Relaxed structures from a DFT study of W on Ba's site in BaTiO3 (R3m)

They can include metastable forms and reference structures, such as a clean host or a free molecule. Learned potentials proposed many of the starting structures, and made any amorphous part.

A periodic cell (11 Ba, 36 O, 12 Ti and 1 W atoms, charge +2), relaxed in r2SCAN with forces of up to 0.21 eV/Å left:
60
Lattice="-5.6797 6.5584 -4.6628 2.8399 8.198 4.6628 5.6797 6.5584 -4.6628" pbc="T T T"
O 2.815 9.872 -6.981
O -2.864 9.825 -6.92
Ba 0.046 9.841 -6.948
O -1.441 12.287 -6.905
O 1.415 12.31 -6.864
O -0.006 14.764 -6.893
O 1.43 17.243 -6.903
Ti 0.041 13.122 -6.001
Ti -2.691 8.338 -5.812
O 2.8 6.538 -4.621
O -3.132 6.589 -4.595
Ba 0.023 6.554 -4.644
O -1.459 8.976 -4.594
O 1.387 9.017 -4.578
O 4.245 9.053 -4.623
O -0.02 11.407 -4.586
Ba -2.811 11.49 -4.615
Ba 2.868 11.466 -4.619
O 1.475 13.983 -4.587
O 4.24 13.971 -4.578
Ba 0.018 16.359 -4.621
O 2.856 16.445 -4.578
Ti 5.681 9.74 -3.624
Ti 0.141 9.854 -3.499
Ti 2.906 14.674 -3.517
Ti -2.707 4.829 -3.346
Ba 0.168 13.022 -2.454
Ba 2.886 8.188 -2.365
Ba 0.038 3.269 -2.282
O -1.443 5.744 -2.307
Ba -2.843 8.177 -2.308
O 1.402 10.615 -2.282
O 2.864 13.12 -2.272
Ba 5.699 13.087 -2.311
O 4.264 15.593 -2.252
O 1.381 5.765 -2.241
O -0.02 8.158 -2.238
O -1.486 10.73 -2.21
O 4.213 10.672 -2.223
O 1.331 15.588 -2.216
Ti 0.077 6.55 -1.201
Ti -2.897 11.29 -1.159
Ti 2.977 11.497 -1.152
Ti 5.756 16.243 -1.164
W -1.958 14.253 -0.681
Ba -0.006 9.844 0.003
O 1.408 2.541 0.081
O -0.023 4.915 0.067
O 1.425 7.374 0.08
O 4.193 7.421 0.144
O 2.834 9.845 0.094
O 4.213 12.289 0.053
O 7.012 12.268 0.1
O 1.314 12.357 0.059
O -1.587 12.545 0.082
Ti 2.797 8.235 1.027
Ti 5.826 13.157 1.128
O 1.339 9.061 2.348
O 2.802 6.722 2.616
O 4.092 8.962 2.6

A periodic cell (11 Ba, 36 O, 12 Ti and 1 W atoms, charge +2, atomic moments summing to 1.8 μB), relaxed in r2SCAN with forces of up to 0.12 eV/Å left:
60
Lattice="-5.6797 6.5584 -4.6628 2.8399 8.198 4.6628 5.6797 6.5584 -4.6628" pbc="T T T"
O 2.81 9.868 -6.998
O -2.871 9.805 -6.929
Ba 0.044 9.838 -6.95
O -1.452 12.293 -6.908
O 1.374 12.328 -6.917
O -0.017 14.765 -6.9
O 1.447 17.258 -6.907
Ti 0.041 13.132 -5.971
Ti -2.704 8.293 -5.824
O -3.125 6.546 -4.653
Ba 0.03 6.559 -4.644
O 2.8 6.552 -4.598
O -1.474 8.962 -4.595
O 1.38 9.022 -4.58
O 4.233 9.046 -4.612
O -0.02 11.422 -4.588
Ba -2.818 11.467 -4.625
Ba 2.859 11.467 -4.632
O 1.458 13.97 -4.597
O 4.23 13.966 -4.581
Ba 0.032 16.38 -4.635
O 2.865 16.457 -4.578
Ti 5.669 9.75 -3.61
Ti 2.98 4.969 -3.517
Ti 0.134 9.87 -3.495
Ti 2.899 14.678 -3.513
Ti -2.717 4.833 -3.394
Ba 0.119 13.051 -2.408
Ba 0.036 3.268 -2.291
O -1.455 5.753 -2.318
Ba -2.844 8.181 -2.316
Ba 2.868 8.204 -2.339
O 1.399 10.626 -2.281
O 2.853 13.118 -2.278
Ba 5.705 13.086 -2.309
O 4.282 15.583 -2.257
O 1.378 5.76 -2.239
O -0.014 8.157 -2.232
O -1.463 10.708 -2.224
O 4.212 10.671 -2.229
O 1.356 15.583 -2.236
O -2.805 13.263 -2.067
O -1.537 15.471 -2.08
Ti 0.071 6.551 -1.201
Ti -2.856 11.321 -1.168
Ti 2.972 11.502 -1.152
Ti 5.747 16.26 -1.148
W -2.132 14.357 -0.56
Ba 0.015 9.828 0.017
O 4.225 12.291 0.043
O -1.546 12.56 0.025
O 1.36 2.468 0.079
O -0.025 4.901 0.065
O 1.427 7.367 0.1
O 4.207 7.409 0.121
O 2.842 9.836 0.114
O 1.34 12.345 0.05
O 7.056 12.345 0.097
Ti 2.832 8.211 1.056
O 1.393 9.031 2.443

A periodic cell (11 Ba, 36 O, 12 Ti and 1 W atoms, charge +3, atomic moments summing to 0.9 μB), relaxed in r2SCAN with forces of up to 0.15 eV/Å left:
60
Lattice="-5.6797 6.5584 -4.6628 2.8399 8.198 4.6628 5.6797 6.5584 -4.6628" pbc="T T T"
W 0.648 13.253 -8.453
O -0.954 12.467 -7.616
Ba 0.014 9.864 -6.962
O 2.792 9.859 -6.98
O 0.107 14.593 -7.018
O 1.495 12.399 -6.923
O -2.842 9.845 -6.847
Ti 2.979 8.128 -5.771
Ti -2.748 8.256 -5.82
Ti 0.06 13.163 -5.535
O -0.039 11.474 -4.656
O -1.431 13.88 -4.703
Ba 0.002 6.571 -4.638
O 1.316 9.047 -4.59
O 4.106 8.985 -4.639
Ba -2.816 11.496 -4.568
Ba 2.888 11.489 -4.613
O 4.206 13.937 -4.58
Ba 0.022 16.398 -4.626
O -3.134 6.562 -4.484
O -1.555 9.012 -4.543
O 1.363 13.929 -4.533
O 2.82 16.396 -4.505
Ti 0.118 9.812 -3.468
Ti 2.982 14.847 -3.476
Ti -2.658 4.843 -3.355
Ti 5.683 9.917 -3.437
Ba 5.689 13.129 -2.37
Ba 0.058 3.245 -2.27
O -1.396 5.706 -2.328
O 1.5 5.772 -2.269
O 0.009 8.194 -2.285
Ba 2.913 8.167 -2.314
O 1.411 10.644 -2.307
O 4.274 10.596 -2.282
O 4.218 15.562 -2.286
Ba -2.716 8.331 -2.164
O 2.838 13.024 -2.213
Ba -0.011 13.154 -2.207
O -1.465 10.806 -2.101
O 1.353 15.573 -2.146
Ti 0.177 6.59 -1.193
Ti 2.853 11.483 -1.185
Ti -2.792 11.738 -1.118
O 6.925 12.19 -0.059
O 0.031 4.785 0.008
O 1.356 7.34 -0.003
Ba 0.024 9.835 0.03
O 2.816 9.8 0.043
O 1.349 12.3 0.045
O 5.561 14.724 -0.03
O 1.062 1.924 0.088
O 4.236 12.286 0.079
O -1.737 12.725 0.144
Ti 5.695 13.121 0.96
Ti 2.875 8.305 1.288
O 1.378 4.01 2.249
O 2.767 6.569 2.316
O 4.253 8.984 2.263
O 1.399 9.044 2.35

A periodic cell (11 Ba, 36 O, 12 Ti and 1 W atoms, charge +4), relaxed in r2SCAN:
60
Lattice="-5.6797 6.5584 -4.6628 2.8399 8.198 4.6628 5.6797 6.5584 -4.6628" pbc="T T T"
O -0.482 12.842 -8.489
O 2.882 9.776 -6.876
Ba 0.015 9.866 -6.93
O -2.803 9.934 -6.84
O 1.47 12.254 -6.768
O 0.021 14.789 -6.753
Ti 0.265 13.26 -5.729
Ti 2.816 8.271 -5.586
O 2.655 6.536 -4.586
Ba -0.063 6.578 -4.616
O 1.347 9.007 -4.601
O -0.096 11.413 -4.609
Ba 2.872 11.507 -4.603
O -1.459 13.85 -4.611
O 4.259 13.939 -4.55
Ba 0.015 16.396 -4.621
O 2.824 16.364 -4.601
O -1.546 8.974 -4.533
O 1.43 13.926 -4.534
O 4.071 9.092 -4.431
Ti -0.068 9.926 -3.481
Ti 5.554 9.861 -3.428
Ti 3.042 14.762 -3.427
Ba -0.032 3.331 -2.292
O -1.353 5.787 -2.251
Ba -2.851 8.175 -2.329
Ba 2.83 8.181 -2.27
O -4.175 10.693 -2.285
O 1.433 10.668 -2.278
Ba 0.031 13.113 -2.284
Ba 5.77 13.136 -2.27
O -1.339 15.639 -2.331
O 4.299 15.566 -2.304
O 1.502 5.768 -2.189
O 0.021 8.168 -2.2
O -1.42 10.694 -2.241
O 4.258 10.679 -2.204
O 2.859 13.11 -2.225
O 1.412 15.629 -2.197
O -2.628 13.407 -1.753
Ti -0.002 6.558 -1.26
Ti 0.107 16.507 -1.278
Ti 2.78 11.5 -1.225
Ti -2.859 11.365 -1.024
W -2.451 14.981 -0.565
O 1 2.055 -0.04
Ba 0.042 9.797 0.042
O -0.571 14.605 -0.039
O 0.021 4.791 0.131
Ba 2.786 4.925 0.108
O 2.815 9.819 0.098
O 6.975 12.19 0.091
O 4.202 12.286 0.097
O 1.346 12.351 0.077
O -1.406 12.089 0.22
O 1.49 7.396 0.279
Ti 2.947 8.236 1.049
Ti 5.547 13.077 0.975
Ti -0.12 12.938 1.197
O 1.778 9.044 2.914

A periodic cell (11 Ba, 36 O, 12 Ti and 1 W atoms, charge +3, atomic moments summing to 0.9 μB), relaxed in r2SCAN with forces of up to 0.30 eV/Å left:
60
Lattice="-5.6797 6.5584 -4.6628 2.8399 8.198 4.6628 5.6797 6.5584 -4.6628" pbc="T T T"
O -1.468 12.193 -6.885
O 1.451 12.171 -6.89
O 1.376 17.116 -6.939
Ti -2.697 8.262 -5.866
Ti 2.677 8.279 -5.851
Ti 0.067 12.931 -5.819
O 1.365 13.951 -4.754
O -1.471 9.001 -4.665
O 4.344 9.005 -4.712
O -0.002 11.505 -4.652
Ba 0.002 6.586 -4.649
O 1.452 9.012 -4.649
Ba -2.84 11.469 -4.65
Ba 2.858 11.471 -4.634
O 4.218 13.967 -4.618
O 2.829 16.347 -4.58
O 1.416 18.832 -4.637
O -2.861 6.529 -4.517
O 2.863 6.548 -4.51
Ti 2.862 14.761 -3.633
Ti -2.962 5.003 -3.55
Ti 3.002 5.029 -3.514
Ti 5.673 10.084 -3.408
Ti -0.002 9.861 -3.327
O 5.673 7.788 -3.029
Ba 0.01 3.44 -2.434
Ba -2.866 8.198 -2.343
O 0.006 8.204 -2.3
Ba 2.877 8.194 -2.307
O -1.395 10.623 -2.31
O 1.381 10.617 -2.331
O 4.275 10.556 -2.288
O -2.84 12.978 -2.326
O 2.82 13.055 -2.322
Ba -0.019 13.154 -2.298
Ba 5.701 13.199 -2.254
O 1.336 15.534 -2.293
O 4.297 15.549 -2.284
O -0.048 17.931 -2.324
O 5.714 17.939 -2.308
Ba 2.833 18.017 -2.338
O -1.385 5.766 -2.247
O 1.392 5.781 -2.228
O -1.632 15.466 -1.832
Ti -0.012 6.555 -1.254
Ti -2.825 11.638 -1.112
Ti 2.834 11.636 -1.115
W -0.012 1.038 -0.321
O 1.31 2.448 -0.053
O 4.261 7.437 0.045
Ba 0.008 9.859 0.022
Ba 5.67 9.868 0.04
O -1.417 12.269 0.028
O 1.418 12.303 -0.011
O 4.224 12.302 -0.036
O 0.001 4.966 0.104
O 1.425 7.453 0.142
O 2.839 9.803 0.204
Ti 2.851 8.162 1.072
O 1.61 8.926 2.823

A periodic cell (11 Ba, 36 O, 12 Ti and 1 W atoms, charge +2), relaxed in r2SCAN with forces of up to 0.16 eV/Å left:
60
Lattice="-5.6797 6.5584 -4.6628 2.8399 8.198 4.6628 5.6797 6.5584 -4.6628" pbc="T T T"
O -1.239 12.341 -7.198
O 0.047 14.582 -7.204
O -2.807 9.849 -6.984
Ba -0.058 9.842 -6.976
O 1.425 17.177 -6.984
O 2.859 9.807 -6.932
O 1.518 12.242 -6.937
Ti -3.039 8.123 -5.75
Ti 0.051 13.069 -5.617
O 4.419 8.776 -4.661
O -4.175 9.052 -4.674
O 0.018 11.459 -4.678
O -1.332 13.879 -4.741
O 1.43 13.912 -4.662
O 1.427 18.755 -4.676
O -2.785 6.553 -4.615
Ba -0.028 6.562 -4.622
O -1.353 9.024 -4.612
O 1.521 8.956 -4.639
Ba 2.845 11.456 -4.593
O 2.861 16.314 -4.592
W 4.789 7.066 -3.905
Ti -2.995 5.021 -3.495
Ti 2.76 14.844 -3.453
Ti -0.146 9.812 -3.444
Ti 5.745 10.018 -3.421
O 1.519 5.732 -2.354
O 4.331 10.563 -2.36
Ba -0.054 3.267 -2.301
O -1.367 5.743 -2.281
Ba -2.867 8.214 -2.299
O -0.018 8.19 -2.288
O -1.379 10.637 -2.342
O 1.439 10.688 -2.278
O -2.829 13.059 -2.318
Ba -0.063 13.142 -2.26
O 2.864 13.066 -2.286
Ba 5.66 13.149 -2.281
O 1.457 15.523 -2.331
O -1.372 15.588 -2.317
O 4.273 15.554 -2.269
Ba 2.655 8.301 -2.124
Ti 2.693 11.554 -1.154
Ti 5.537 16.486 -1.245
Ti -0.134 6.591 -1.137
Ti -2.875 11.681 -1.082
O 0.012 4.873 0.019
Ba 2.833 4.949 0.024
O -1.379 7.326 0.016
Ba 5.632 9.822 0.028
Ba -0.059 9.86 0.015
O -1.394 12.262 0.049
O 1.449 12.28 0.013
O 4.296 12.309 0.034
O 5.967 14.72 0.012
O 1.443 7.369 0.082
O 2.856 9.811 0.08
Ti 5.531 12.97 1.235
Ti 2.695 8.274 1.26
O 1.403 9.015 2.297

A periodic cell (11 Ba, 36 O, 12 Ti and 1 W atoms, charge +2, atomic moments summing to 1.8 μB), relaxed in r2SCAN with forces of up to 0.16 eV/Å left:
60
Lattice="-5.6797 6.5584 -4.6628 2.8399 8.198 4.6628 5.6797 6.5584 -4.6628" pbc="T T T"
O -1.271 12.4 -7.205
Ba -0.052 9.845 -6.973
O -2.805 9.871 -6.969
O 1.482 12.265 -7.005
O 1.411 17.16 -6.98
O 2.866 9.806 -6.921
Ti 2.709 8.281 -5.864
Ti -3.019 8.12 -5.759
Ti 0.009 13.092 -5.651
O -4.24 8.953 -4.675
O -0.005 11.469 -4.696
O -1.354 13.884 -4.716
O 1.418 13.924 -4.678
O 1.465 18.81 -4.676
O -2.794 6.542 -4.63
Ba -0.036 6.56 -4.622
O 3.114 6.568 -4.592
O 4.36 8.793 -4.599
O -1.377 9.023 -4.604
O 1.489 8.97 -4.641
Ba 2.819 11.472 -4.605
O 2.868 16.327 -4.591
W 4.96 6.995 -4.061
Ti -2.977 5.008 -3.498
Ti 2.764 14.842 -3.457
Ti 2.704 4.822 -3.419
Ti -0.142 9.807 -3.445
Ti 5.698 9.988 -3.41
O 5.653 8.039 -2.523
Ba -0.051 3.271 -2.307
O -1.38 5.748 -2.278
O 1.499 5.737 -2.331
Ba -2.876 8.215 -2.3
O -0.004 8.189 -2.286
O -1.374 10.633 -2.337
O 4.313 10.59 -2.335
O 1.446 10.671 -2.283
O -2.817 13.062 -2.304
Ba -0.042 13.126 -2.278
O 2.858 13.07 -2.287
Ba 5.667 13.145 -2.286
O 1.466 15.53 -2.332
O 4.291 15.547 -2.262
O -1.362 15.573 -2.314
Ba 2.718 8.259 -2.186
Ti 2.702 11.541 -1.161
Ti -0.128 6.591 -1.135
Ti -2.868 11.656 -1.089
O -0.006 4.856 0.02
Ba 2.803 4.929 0.042
O -1.382 7.329 0.015
Ba -0.026 9.847 0.022
Ba 5.643 9.845 0.038
O -1.395 12.268 0.043
O 1.456 12.276 0.013
O 4.31 12.336 0.037
O 1.446 7.373 0.085
O 2.863 9.806 0.079
Ti 2.713 8.261 1.243
O 1.473 8.986 2.383

A periodic cell (25 Ba, 78 O, 26 Ti and 1 W atoms, charge +4), relaxed in r2SCAN:
130
Lattice="-2.8399 11.4772 -4.6628 -8.5196 -1.6396 -9.3255 -5.6797 6.5584 9.3255" pbc="T T T"
O -9.95 4.169 -11.563
O -9.932 9.028 -11.518
Ti -11.374 9.86 -10.658
Ba -8.531 8.255 -9.301
O -8.525 3.178 -9.225
O -9.948 5.769 -9.219
O -11.352 8.184 -9.199
O -12.788 10.697 -9.219
O -9.883 10.71 -9.209
O -7.081 10.7 -9.207
O -14.18 13.123 -9.232
Ti -11.356 6.606 -8.242
Ti -8.542 11.526 -8.229
Ti -8.505 1.806 -7.99
O -7.106 2.447 -6.957
Ba -8.516 4.992 -6.96
Ba -11.339 9.883 -6.994
O -9.943 2.46 -6.948
O -11.339 4.91 -6.877
O -5.677 4.9 -6.878
O -12.809 7.409 -6.867
O -9.893 7.436 -6.861
O -7.089 7.416 -6.897
O -8.493 9.843 -6.853
Ba -5.674 9.896 -6.929
O -12.747 12.353 -6.891
O -9.95 12.355 -6.878
O -8.538 0.013 -6.846
Ti -11.397 3.354 -5.869
Ti -8.523 8.254 -5.878
Ti -11.384 13.178 -5.898
Ti -5.573 3.364 -5.819
Ba -14.152 11.522 -4.656
Ba -8.5 1.669 -4.603
O -5.674 1.651 -4.552
O -9.902 4.139 -4.572
O -7.124 4.145 -4.568
O -4.265 4.14 -4.571
Ba -11.337 6.622 -4.636
Ba -5.71 6.581 -4.633
O -12.752 9.062 -4.567
Ba -8.587 11.537 -4.631
O -15.556 13.857 -4.609
O -12.79 13.981 -4.555
O -8.514 6.57 -4.545
O -6.939 9.037 -4.54
O -9.931 9.07 -4.52
O -11.358 11.475 -4.54
O -5.79 11.482 -4.516
O -3.052 10.905 -4.424
Ti -8.509 4.948 -3.585
Ti -14.28 14.812 -3.618
Ti -2.826 5.041 -3.547
Ti -11.34 9.908 -3.55
Ti -5.892 10.069 -3.335
Ba -14.208 8.421 -2.403
Ba -11.325 3.328 -2.309
Ba -5.714 3.341 -2.305
Ba -8.512 8.236 -2.294
O -5.614 8.218 -2.276
Ba -2.828 8.292 -2.313
Ba -11.405 13.184 -2.316
Ba -5.693 13.179 -2.28
O -4.213 0.87 -2.225
O -8.516 3.302 -2.22
O -2.803 3.253 -2.182
O -10.005 5.778 -2.238
O -7.077 5.805 -2.213
O -4.284 5.776 -2.226
O -11.424 8.159 -2.18
O -12.814 10.718 -2.214
O -9.946 10.698 -2.194
O -7.163 10.678 -2.215
O -4.328 10.665 -2.154
O -14.206 13.118 -2.21
O -8.529 13.106 -2.213
O -12.731 15.636 -2.202
O -12.942 5.698 -2.015
Ti -5.666 6.62 -1.26
Ti -14.213 11.574 -1.233
Ti -3.046 1.741 -1.114
Ti -11.195 6.639 -1.13
Ti -8.652 11.603 -1.131
W -14.238 5.826 -0.597
Ba -8.517 4.955 0.033
Ba -2.851 4.989 0.022
Ba -11.372 9.903 0.047
Ba -8.532 14.786 -0.001
O -1.283 2.223 0.058
O -7.057 2.524 0.121
O -4.227 2.511 0.102
O -11.325 4.898 0.098
O -5.673 4.927 0.119
O -12.957 7.122 0.088
O -9.997 7.407 0.096
O -7.142 7.447 0.107
O -4.231 7.42 0.106
O -8.543 9.833 0.138
Ba -5.672 9.879 0.066
O -12.748 12.347 0.123
O -9.93 12.336 0.112
O -7.068 12.328 0.082
O -11.337 14.755 0.134
Ti -5.639 13.147 1.044
Ti -5.784 3.394 1.166
Ti -8.441 8.292 1.169
Ti -11.424 13.211 1.152
Ba -5.684 6.616 2.33
O -8.475 16.328 2.342
O -7.083 4.143 2.425
Ba -11.375 6.566 2.37
O -8.523 6.567 2.445
O -7.108 9.048 2.444
Ba -8.506 11.523 2.36
O -5.669 11.457 2.443
O -7.078 13.921 2.377
O -4.215 4.16 2.454
O -9.971 9.055 2.46
O -9.914 14.031 2.548
Ti -8.335 14.768 3.322
Ti -5.629 9.899 3.439
Ti -8.588 4.996 3.45
Ba -8.509 8.258 4.722
O -7.069 5.805 4.784
O -4.232 5.801 4.755
O -5.672 8.198 4.839
O -7.157 10.756 4.773
O -8.573 13.192 4.793
Ti -5.666 6.532 5.7
O -6.958 7.354 7.283

A periodic cell (26 Ba, 78 O and 26 Ti atoms), relaxed in r2SCAN with forces of up to 0.13 eV/Å left:
130
Lattice="-2.8399 11.4772 -4.6628 -8.5196 -1.6396 -9.3255 -5.6797 6.5584 9.3255" pbc="T T T"
O -9.897 8.988 -11.606
O -9.906 4.111 -11.543
Ti -11.456 9.896 -10.499
Ba -8.544 8.206 -9.301
O -12.731 10.622 -9.281
O -7.059 10.621 -9.272
O -8.506 3.242 -9.233
O -9.949 5.739 -9.225
O -11.343 8.153 -9.224
O -9.891 10.65 -9.237
O -14.176 13.063 -9.232
Ti -8.615 1.682 -8.175
Ti -11.379 6.559 -8.232
Ti -8.622 11.535 -8.159
Ba -8.546 4.918 -6.958
Ba -11.386 9.844 -6.972
Ba -5.71 9.852 -6.958
O -8.496 -0.043 -6.907
O -9.901 2.427 -6.944
O -7.063 2.463 -6.9
O -11.35 4.879 -6.897
O -5.667 4.889 -6.902
O -12.794 7.381 -6.888
O -9.903 7.385 -6.883
O -7.081 7.363 -6.924
O -8.504 9.787 -6.894
O -12.73 12.29 -6.907
O -9.899 12.261 -6.94
Ti -5.74 3.308 -5.866
Ti -8.581 8.224 -5.858
Ti -11.455 3.332 -5.834
Ti -11.455 13.17 -5.829
O -5.665 1.595 -4.567
Ba -8.551 1.659 -4.63
O -9.898 4.097 -4.573
O -7.077 4.084 -4.592
O -4.225 4.114 -4.553
O -8.505 6.522 -4.57
Ba -11.386 6.559 -4.628
Ba -5.699 6.56 -4.629
O -12.741 9.028 -4.552
O -9.933 9.009 -4.58
O -7.059 9.016 -4.568
O -4.221 8.99 -4.613
O -11.343 11.433 -4.564
O -5.661 11.431 -4.573
Ba -14.218 11.484 -4.642
Ba -8.549 11.492 -4.629
Ba -2.873 11.493 -4.628
O -15.571 13.935 -4.572
O -12.739 13.906 -4.609
O -9.896 13.93 -4.576
Ti -2.858 4.925 -3.559
Ti -8.592 4.955 -3.52
Ti -11.397 9.853 -3.543
Ti -5.777 9.889 -3.496
Ti -14.293 14.81 -3.498
Ba -11.39 3.297 -2.295
Ba -5.707 3.296 -2.304
O -9.909 5.717 -2.272
Ba -14.224 8.199 -2.304
Ba -8.536 8.198 -2.301
Ba -2.858 8.204 -2.312
O -7.063 10.63 -2.279
Ba -11.389 13.131 -2.3
Ba -5.712 13.134 -2.296
O -4.218 0.812 -2.243
O -8.5 3.233 -2.241
O -2.828 3.236 -2.23
O -12.737 5.737 -2.239
O -7.062 5.747 -2.228
O -4.267 5.747 -2.224
O -11.344 8.161 -2.237
O -5.664 8.162 -2.235
O -12.779 10.655 -2.24
O -9.902 10.658 -2.233
O -4.213 10.653 -2.246
O -14.186 13.071 -2.229
O -8.501 13.062 -2.235
O -12.735 15.57 -2.242
Ti -2.947 1.687 -1.166
Ti -11.444 6.602 -1.176
Ti -5.704 6.575 -1.227
Ti -14.22 11.482 -1.222
Ti -8.614 11.523 -1.166
Ba -8.548 4.938 0.026
Ba -2.866 4.924 0.029
Ba -11.379 9.837 0.036
Ba -5.7 9.84 0.021
Ba -8.555 14.772 0.039
O -4.218 2.422 0.054
O -1.377 2.457 0.087
O -11.341 4.876 0.092
O -5.666 4.871 0.103
O -12.748 7.355 0.055
O -9.906 7.383 0.097
O -7.107 7.38 0.1
O -4.233 7.388 0.111
O -8.506 9.798 0.097
O -12.745 12.3 0.108
O -9.911 12.271 0.06
O -7.054 12.29 0.09
O -11.344 14.704 0.1
Ti -8.56 8.216 1.115
Ti -5.78 3.335 1.169
Ti -11.442 13.155 1.157
Ti -5.779 13.167 1.171
O -7.061 4.061 2.387
O -4.217 4.092 2.421
O -8.509 6.511 2.433
Ba -11.388 6.579 2.36
Ba -5.711 6.566 2.358
O -9.934 9.013 2.419
O -7.069 9.027 2.443
O -5.665 11.433 2.433
Ba -8.541 11.476 2.36
O -9.898 13.933 2.425
O -7.06 13.905 2.383
O -8.5 16.349 2.424
Ti -5.698 9.835 3.431
Ti -8.623 4.973 3.501
Ti -8.621 14.804 3.501
O -4.219 5.703 4.715
Ba -8.551 8.211 4.69
O -7.055 5.732 4.753
O -5.67 8.158 4.762
O -7.111 10.665 4.772
O -8.503 13.081 4.761
Ti -5.782 6.606 5.833
O -7.06 7.344 7.045

A periodic cell (25 Ba, 78 O, 26 Ti and 1 W atoms, charge +3, atomic moments summing to 0.9 μB), relaxed in r2SCAN with forces of up to 0.13 eV/Å left:
130
Lattice="-2.8399 11.4772 -4.6628 -8.5196 -1.6396 -9.3255 -5.6797 6.5584 9.3255" pbc="T T T"
O -9.936 4.122 -11.542
O -9.926 8.946 -11.483
Ti -11.388 9.653 -10.549
Ba -8.507 8.21 -9.272
O -12.757 10.737 -9.315
O -9.915 10.74 -9.288
O -8.52 3.294 -9.17
O -9.972 5.781 -9.189
O -11.368 8.231 -9.236
O -7.105 10.685 -9.219
O -14.184 13.145 -9.204
Ti -11.346 6.53 -8.178
Ti -8.556 11.492 -8.241
Ti -8.509 1.887 -8.007
O -8.518 -0.328 -7.576
Ba -11.347 9.869 -6.995
O -9.919 2.411 -6.884
O -7.126 2.387 -6.89
O -11.328 4.912 -6.875
O -5.693 4.873 -6.868
Ba -8.488 5.022 -6.922
O -9.92 7.428 -6.866
O -7.117 7.428 -6.863
O -8.526 9.844 -6.898
Ba -5.664 9.863 -6.928
O -12.738 12.325 -6.883
O -9.943 12.333 -6.87
O -12.813 7.391 -6.844
Ti -8.49 8.264 -5.875
Ti -11.38 13.144 -5.873
Ti -11.397 3.334 -5.802
Ti -5.558 3.353 -5.796
Ba -8.512 1.669 -4.56
O -9.907 4.123 -4.552
O -4.265 4.105 -4.566
Ba -11.324 6.619 -4.634
Ba -5.672 6.597 -4.632
O -4.274 9.006 -4.581
O -12.756 9.069 -4.574
O -7.068 9.074 -4.556
Ba -14.184 11.527 -4.649
Ba -8.518 11.496 -4.624
O -15.599 13.921 -4.57
O -5.671 1.636 -4.524
O -7.125 4.124 -4.542
O -8.515 6.551 -4.518
O -9.956 9.071 -4.539
O -11.349 11.482 -4.537
O -5.637 11.488 -4.478
O -12.809 13.987 -4.545
Ti -8.496 4.933 -3.561
Ti -11.326 9.893 -3.559
Ti -5.59 9.881 -3.581
Ti -14.308 14.801 -3.573
Ti -2.789 4.982 -3.525
Ba -14.181 8.377 -2.381
Ba -5.697 3.309 -2.285
Ba -8.47 8.249 -2.312
Ba -2.842 8.182 -2.327
Ba -5.666 13.109 -2.282
Ba -11.369 13.155 -2.303
O -4.161 0.822 -2.213
O -2.798 3.21 -2.23
Ba -11.36 3.3 -2.245
O -8.516 3.266 -2.207
O -10.023 5.74 -2.214
O -4.284 5.73 -2.202
O -7.095 5.753 -2.19
O -11.383 8.143 -2.228
O -5.676 8.149 -2.204
O -4.278 10.572 -2.168
O -12.799 10.703 -2.2
O -9.926 10.683 -2.213
O -7.133 10.688 -2.191
O -14.2 13.097 -2.209
O -8.5 13.113 -2.215
O -12.728 15.618 -2.188
O -12.965 5.684 -1.773
Ti -5.683 6.569 -1.233
Ti -8.503 11.506 -1.238
Ti -14.158 11.556 -1.212
Ti -2.987 1.719 -1.131
Ti -11.196 6.647 -1.139
W -14.19 5.986 -0.268
O -1.307 2.455 0.009
Ba -2.855 4.956 0.034
O -12.878 7.383 0.017
Ba -5.688 9.845 0.042
Ba -11.326 9.902 0.041
Ba -8.524 14.763 0.048
O -7.043 2.506 0.135
O -4.201 2.482 0.103
Ba -8.528 4.928 0.053
O -9.977 7.395 0.101
O -7.143 7.402 0.14
O -4.223 7.412 0.145
O -12.767 12.34 0.115
O -9.967 12.336 0.125
O -7.058 12.34 0.108
O -11.339 14.766 0.129
O -11.401 4.935 0.189
O -5.659 4.903 0.154
O -8.526 9.815 0.15
Ti -11.325 13.173 1.118
Ti -5.698 13.177 1.101
Ti -5.764 3.345 1.184
Ti -8.444 8.258 1.177
Ba -11.374 6.56 2.372
Ba -5.685 6.593 2.386
O -5.652 11.447 2.424
Ba -8.496 11.54 2.364
O -7.081 13.945 2.428
O -9.918 13.95 2.446
O -8.494 16.326 2.392
O -7.068 4.13 2.453
O -4.194 4.155 2.496
O -8.516 6.54 2.463
O -9.974 9.031 2.466
O -7.097 9.025 2.459
Ti -8.586 4.951 3.466
Ti -5.638 9.909 3.45
Ti -8.525 14.853 3.454
Ba -8.51 8.223 4.705
O -4.223 5.809 4.827
O -7.126 10.692 4.763
O -8.521 13.074 4.792
O -7.058 5.83 4.875
O -5.654 8.179 4.94
Ti -5.666 6.541 5.821
O -6.877 7.306 7.544
